At the GGA-PBE level, Fe$_6$LiP$_4$ (P-6m2) shows a largest on-site spin moment of 1.400 μ_B.
According to LDA, VTi$_3$O$_8$ (C2/m) has a largest on-site spin moment of 0.633 μ_B.
In the lab, MnS (α, Fm-3m) shows an ordered moment of 5 μB (for Mn, 4.2 K). According to r²SCAN, MnS (P63/mmc) has a largest on-site spin moment of 3.893 μ_B.
At the PBE+U level, Ni$_2$K$_2$CsF$_7$ (I4/mmm) shows a largest on-site spin moment of 1.830 μ_B.
According to GGA-PBE, Zn$_2$CoRhLa$_2$ (Pnma) has a largest on-site spin moment of 0.000 μ_B.
According to r²SCAN, Ru$_2$Ba$_3$KO$_9$ (P6$_3$/mmc) has a largest on-site spin moment of 1.179 μ_B.
As measured, CrLiGe2O6 (monoclinic pyroxene, low-temperature, P21/c) has an ordered moment of 2.33 μB (powder, for Cr, neutron diffraction). At the PBE+U level, CrLiGe$_2$O$_6$ (C2/c) shows a largest on-site spin moment of 2.920 μ_B.
According to GGA-PBE, CrAgRb$_2$F$_6$ (Fm-3m) has a largest on-site spin moment of 2.818 μ_B.